First-principles data

GW (G₀W₀@PBE) run on sinoite (Si2N2O), at 15 GPa finished: calculated band gap = 7.7 eV
SevenNet-l3i5 (machine-learned potential) run on Co2CuAl2 [I4/mmm, No. 139] finished: G_VRH = 51.75 GPa, VRH-averaged elastic modulus E = 140.4 GPa, C11 = 203.5 GPa, C12 = 157.8 GPa, C13 = 144.9 GPa, C33 = 175.5 GPa
PBEsol run on CuSeO4 [Cmcm, No. 63], +0.75% uniaxial strain along [100] finished: maximum first-shell bond length around oxygen = 1.703 angstrom, ⟨ε⊥⟩ = -0.298 %
r2SCAN run on Hf3N2O3 [Cmcm], -1.5% uniaxial strain along [100] finished: harmonic average of the effective mass of holes over crystal directions = 0.896 m_0, energy relative to the unstrained structure = 2.383 meV/atom, σ (uniaxial, tension positive) = -3.633 GPa
r2SCAN run on Sr2ZrTiO6 [P4/mmm, No. 123] finished: mass density = 5.190 g/cm3, average nearest-neighbor distance = 2.151 angstrom, lattice parameter a = 5.688 angstrom, c = 4.058 angstrom, mean distance between the strontium site and the 12 closest atoms = 2.853 angstrom
PBEsol run on Pb2ZrTiO6 [I4/m, No. 87] (remark: doubtful) finished: conduction-band effective mass = 0.79 m_0
r2SCAN run on ordered WTe0.5Se1.5, 2D sheet finished: softest optical mode frequency at q = 0 (negative if unstable) = 89.94 1/cm
PET-OMat-S (machine-learned potential) run on ScCo4Al8 [I4/mmm, No. 139], -1.6% biaxial strain in the (110) plane finished: energy relative to the unstrained structure = 5.993 meV/atom, mean biaxial stress (tension positive) = -4.483 GPa
SevenNet-0 (machine-learned potential) run on Pb2Si4C5Ge [P3m1, No. 156] (remark: doubtful: it includes the strain energy of another functional's geometry) finished: formation energy from the elements = 0.4 eV atom⁻¹
r2SCAN run on Cu [Fm-3m, No. 225] finished: volume per atom = 11 Å³ per atom; vs measured: volume = 11.81 Å³/atom (diffraction)
LDA run on Mg4VN4 [P-43m, No. 215] finished: N(E) within ~0.2 eV of EF = 0.358 states/eV per atom, spin polarisation near the Fermi level = 92.01 %, largest on-site spin moment = 0.842 μ_B
PBE run on rock salt SnC finished: formation energy from the elements = 1.2 eV atom⁻¹
r2SCAN run on IrFe7O12 [C2/m, No. 12] finished: total magnetic moment per atom = 1.5 μ_B/atom
r2SCAN run on Na2HfCr3O8 [R-3m, No. 166] finished: largest on-site spin moment = 2.710 μ_B
PBE run on ordered Hf0.25Zr0.75Se2 [C2/m, No. 12] finished: N(E) within ~0.4 eV of EF = 0.343 states/eV per atom
SevenNet-0 (machine-learned potential) run on MoFeCo2P2 [P-62m, No. 189] finished: compression modulus = 181 GPa
PBE run on ordered W0.5Mo0.5O3, 2D sheet (remark: doubtful) finished: calculated band gap = 1.4 eV
PBEsol run on Bi2InGaO6 [P-6m2, No. 187] finished: static dielectric constant = 54
MACE-MPA-0 (machine-learned potential) run on MnFePt2Ni4 [C2/m, No. 12], +0.75% uniaxial strain along [001] finished: volume per atom = 13 Å³ per atom
PBEsol run on Mg2TiHfO6 [R3, No. 146] finished: mass density = 5.727 g/cm3, average nearest-neighbor distance = 1.966 angstrom, lattice parameter a = 5.172 angstrom, c = 13.93 angstrom, mean distance between the hafnium site and the 6 closest atoms = 2.080 angstrom
PBEsol run on RbLaSn2O6 [I-42m, No. 121], on the lattice of KLaSn2O6 finished: average nearest-neighbor distance = 2.168 angstrom, mean distance between the rubidium site and the 20 closest atoms = 3.133 angstrom
r2SCAN run on ScLuF6 [P2/m, No. 10] (remark: without LO-TO splitting) finished: top zone-centre optical mode = 518 1/cm
PBEsol run on Ti2N2O [Cmc2_1, No. 36] finished: softest optical mode frequency at q = 0 (negative if unstable) = 106.3 1/cm
PBE run on TiO2 [Fd-3m, No. 227], at 4.5 GPa (remark: without LO-TO splitting) finished: top zone-centre optical mode = 1036 1/cm; vs measured: TiO2 (P42/mnm) at ambient pressure: highest zone-centre phonon = 828 cm⁻¹ (300 K, polarised Raman)